Lu$_{3}$S$_{8}$Y (#1) was studied in DFT-r2SCAN, where its volume equals 22.0 Å³ per atom.
Within rVV10, MgO$_{4}$Sn$_{3}$ (#107) is found to have a volume of 18.2 Å³ per atom.
Within r2SCAN+D3(BJ), Ge$_{3}$S$_{8}$V (#71) (remark: not the ground state; doubtful) is found to have a volume of 18.9 Å³ per atom.
When unstrained SiC (24-layer polytype, R3m) is measured, the volume is 10.37 Å³/atom (diffraction). Within GFN1-xTB (tight binding), 4H-SiC (P63mc) (+0.5% biaxial strain in the (10-10) plane) is found to have a volume of 11.4 Å³ per atom.
Cs$_{4}$Li$_{4}$PoTe$_{3}$ (#107) was studied in DFT-r2SCAN, where its volume equals 36.2 Å³ per atom.
BeSeTe$_{3}$Zn$_{3}$ (#38) was studied in DFT-r2SCAN, where its volume equals 25.5 Å³ per atom.
As measured, NbRh (P4/mmm) has a volume of 15.38 Å³/atom (diffraction). Within r2SCAN+SOC, NbRh (#11) is found to have a volume of 15.8 Å³ per atom.
ordered CaS$_{0.5}$Se$_{0.5}$ (#166) (+1.5% uniaxial strain along [0001]) was studied in PET-MAD-S 1.6 (machine-learned potential), where its volume equals 24.9 Å³ per atom.
Within Stillinger-Weber (force field), CdHg2Zn3S6 (P3m1) is found to have a volume of 22.3 Å³ per atom.
Within DFT-HSE06, CdHg3SSe3 (Pm) is found to have a volume of 28.5 Å³ per atom.
Within DFT-r2SCAN, AgF$_{4}$Rb$_{3}$ (#71) is found to have a volume of 20.7 Å³ per atom.
Within DFT-r2SCAN, Br$_{5}$ClCs$_{2}$Ir (#107) is found to have a volume of 33.9 Å³ per atom.
BaCa$_{2}$O$_{6}$Sr$_{3}$ (#12) was studied in DFT (LDA), where its volume equals 16.0 Å³ per atom.
AlCa$_{2}$O$_{6}$Ta (#148) was studied in DFT-r2SCAN, where its volume equals 11.1 Å³ per atom.
TaV2W3C3 (P3m1) was studied in rSCAN, where its volume equals 12.1 Å³ per atom.
NbTi$_{2}$Zn (#225) was studied in PET-OMat-S (machine-learned potential), where its volume equals 16.5 Å³ per atom.
Within DFT-PBEsol, Pb3Sn2Se2Te3 (R3m) is found to have a volume of 30.4 Å³ per atom.
HfNbTa (#74) was studied in PET-MAD-S 1.6 (machine-learned potential), where its volume equals 20.1 Å³ per atom.
GeHfO$_{8}$Si$_{2}$ (#35) (at 1.5 GPa) was studied in r2SCAN-L, where its volume equals 9.3 Å³ per atom.
ordered Sn$_{0.5}$Si$_{0.5}$O$_{2}$ (#47) was studied in DFT-r2SCAN, where its volume equals 10.0 Å³ per atom.
Within DFT-r2SCAN, C$_{5}$Mo$_{2}$Si$_{2}$Ti (#156) is found to have a volume of 11.8 Å³ per atom.
Al$_{2}$Au$_{2}$Se$_{3}$Te (#5) was studied in OFR2, where its volume equals 25.0 Å³ per atom.
Within DFT-PBEsol, BaLaO$_{6}$RuSr (#146) (remark: not the ground state) is found to have a volume of 14.9 Å³ per atom.
CdSe$_{3}$TeZn$_{3}$ (#160) was studied in DFT (LDA), where its volume equals 24.2 Å³ per atom.